Simulation summary

* InAgBa2O4 (P4/mmm): DFT (PBE) (remark: doubtful) hole effective mass (harmonic mean over directions) 0.651 m_e, Voigt–Reuss–Hill shear modulus 17.29 GPa, polycrystalline Young's modulus (Hill) 48.28 GPa, Hill-averaged Poisson ratio 0.396
* 2H-WSe2 (P63/mmc): DFT-LDA average volume per atom 20 A^3/atom; vs measured: volume 20.26 Å³/atom (diffraction)